## MgGeSe<sub>3</sub> in R-3, #148
BLYP results
average volume per atom: 24.7 A^3/atom

## BaVSbO6 in P312
DFT-PBEsol results
direction-averaged optical dielectric constant: 4.780
long-wavelength index of refraction (isotropic average): 2.186

## HgCd<sub>5</sub>Se<sub>4</sub>Te<sub>2</sub> in P3m1, #156, uniaxial strain ε = +3% along [11-20]
DFT-r2SCAN results
unit-cell parameter a: 4.428 Å
cell parameter along the c axis: 21.62 Å
ρ: 5.904 g/cm³
mean NN distance: 2.687 Å
shortest Cd nearest-neighbour distance: 2.658 Å
first-shell Cd bond distance (max.): 2.842 Å

## PbTe2 in I4/mcm, +6.75% shear strain between [110] and [001]
WC results
DOS within ~0.2 eV of E<sub>F</sub>: 0.143 states/eV per atom

## BN in F-43m, #216, uniaxial strain ε = +2% along [001]
DFT-r2SCAN results
lowest ω<sub>opt</sub>(Γ) (< 0 if imaginary): 1015 cm-1
direction-averaged optical dielectric constant: 4.471
long-wavelength index of refraction (isotropic average): 2.114
birefringence (n<sub>e</sub> − n<sub>o</sub>): 0.025
experiment: unstrained BN (hexagonal layered (hBN), P63/mmc): size of the birefringence = 0.9 (single crystal, at 250 nm, optically negative, imaging spectroscopic ellipsometry); unstrained BN (zincblende, F-43m): electronic permittivity = 4.5, refractive index = 2.117 (visible range)

## barium zinc tin germanide (BaZn<sub>2</sub>SnGe) in Imm2, #44
mBEEF results
formation energy from the elements: -0.35 eV/atom

## titanium molybdenum tantalum silicide (TiMo<sub>2</sub>TaSi<sub>4</sub>) in Pmm2, #25, uniaxial strain ε = +3% along [010]
MS1 results
DOS within ~0.2 eV of E<sub>F</sub>: 0.425 states/eV per atom
E<sub>strain</sub>: 10.59 meV/atom
uniaxial stress (tension positive): 7.993 GPa

## HfIrCoIn in Imm2
DFT-HSE06 results
theoretical band gap: 0.00 eV

## CuSnBi intermetallic in P6<sub>3</sub>mc, #186
WC results
average volume per atom: 24.0 A^3/atom

## copper antimonide (Cu<sub>4</sub>Sb) in I4/m, #87
DFT (LDA) results
average volume per atom: 13.2 A^3/atom

## ordered Sn<sub>0.2</sub>Si<sub>0.8</sub>C in I-4m2, #119
DFT-PBEsol results
remark: without LO-TO splitting
highest optical phonon frequency at Γ: 874 cm-1

## magnesium cadmium selenide (Mg<sub>2</sub>CdSe<sub>3</sub>) in Cmc2<sub>1</sub>, #36
DFT-HSE06 results
remark: doubtful: it includes the strain energy of another functional's geometry
enthalpy of mixing ΔH<sub>mix</sub> from the P63mc end members CdSe and MgSe: 0.675 meV/atom